| Formula | Symmetry | Case | Theory | Result | measured |
|---|---|---|---|---|---|
| pyrite-type PtP2 | - | - | r²SCAN | volume 15.6 A^3/atom | volume 15.40 Å³/atom (diffraction) |
| orthorhombic K2NiAs2 | Cmcm | - | PBE0 | volume 26.8 A^3/atom | volume 26.32 Å³/atom (diffraction) |
| orthorhombic Cr2SiO4 | Fddd | - | spin-polarised G0W0@r2SCAN (with PBE+U's spin-orbit coupling added) | conduction band edge spin splitting (r2SCAN+G0W0 with SOC) 0.00 eV; r2SCAN+G0W0 band gap with SOC 3.99 eV; E(lowest empty d) − E_CBM (G₀W₀/r²SCAN + SOC) 0.00 eV | - |
| Ba2LaRuO6 | C2/m | - | r²SCAN | density 6.47 g/cc; energy above the convex hull of competing phases -31 meV atom⁻¹; cohesive energy Ec 5.79 eV per atom | - |
| B2 VMn | - | - | GGA-PBE | theoretical energy gap 0.00 eV | - |
| cubic FeBe3 | Pm-3m | - | r²SCAN | maximum local magnetic moment 1.85 μ_B; saturation magnetization 0.59 T; magnitude of the spin polarisation P at the Fermi energy 57 %; E(lowest non-FM order) − E(FM) 183.8 meV per magnetic atom | - |
| rhombohedral Ca4Mn3O7 | R3 | - | r2SCAN+U | density 4.13 g/cc | - |
| tetragonal BaReO2N | P4/mmm | spin-paired calculation | r²SCAN | volume 12.9 A^3/atom | - |
| hexagonal K3Au3Bi2 | P6_3mc | - | r2SCAN+rVV10 | theoretical energy gap 1.14 eV | - |
| tetragonal spinel FeCr2O4 | - | - | r2SCAN+U | CBM spin splitting 0.21 eV | - |
| tetragonal Li3AlSb2 | I-42d | - | GGA-PBE | volume 22.7 A^3/atom | - |
| cubic AgF4 | Im-3m | - | GGA-PBE | density 3.29 g/cc; energy above the convex hull of competing phases 51 meV atom⁻¹; cohesive energy Ec 2.20 eV per atom; total DOS at the Fermi energy 1.00 per eV per atom | - |
| orthorhombic Ba4Sr3Co2O10 | Immm | - | r²SCAN | magnetic moment per atom 0.00 μ_B/atom | - |
| cubic Cu3Cl4 | P-43m | - | r2SCAN+D3 | E_f -0.69 eV per atom | - |
| tetragonal Ag2BaO2 | I4_1/amd | - | HSE | magnetic moment per atom 0.00 μ_B/atom | - |
| rhombohedral ordered Mg0.8Cd0.2Te | R3m | - | r²SCAN | magnetic moment per atom 0.00 μ_B/atom | - |
| K2PtP2 | Cmcm | - | r2SCAN+rVV10 | volume 25.7 A^3/atom | - |
| RbThF5 | Cmcm | - | r²SCAN | volume 16.7 A^3/atom | - |
| triclinic Mn2Ta2O9 | P1 | - | r2SCAN+U | volume 11.0 A^3/atom | - |
| trigonal Al2(BO3)F3 | P321 | - | r²SCAN | E_f -3.37 eV per atom | - |
| trigonal ordered Mg2.5Cd0.5As2 | P3m1 | - | r2SCAN+rVV10 | theoretical energy gap 1.07 eV | - |
| orthorhombic NaCdVO4 | Cmcm | - | HSE | theoretical energy gap 4.70 eV | - |
| triclinic Gd3S5 | P1 | - | GGA-PBE | maximum local magnetic moment 6.91 μ_B; saturation magnetization 0.00 T; E(lowest non-FM order) − E(FM) -2.2 meV per magnetic atom | - |
| monoclinic Mn2FeGeO7(OH) | Pm | - | r²SCAN | energy above the convex hull of competing phases 25 meV atom⁻¹ | - |